[HSE06 hybrid DFT] Pd2HfGa (Fm-3m): total magnetic moment per atom = 0.00 Bohr magnetons per atom
[optB88-vdW] MnSn2 (I4/mcm): unit-cell parameter a = 6.668 Å, length of lattice vector c = 5.441 Å; vs experimental value: a = 6.66 Å (tI12)
[vdW-DF2] demicheleite-(Cl) (BiSCl) (Pnma): mean atomic volume = 29.2 Å^3/atom; vs experimental value: volume = 25.33 Å³/atom (diffraction)
[HSEsol] Gd(NO3)(OH)2 (P21): spin moment of gadolinium = 6.89 μ_B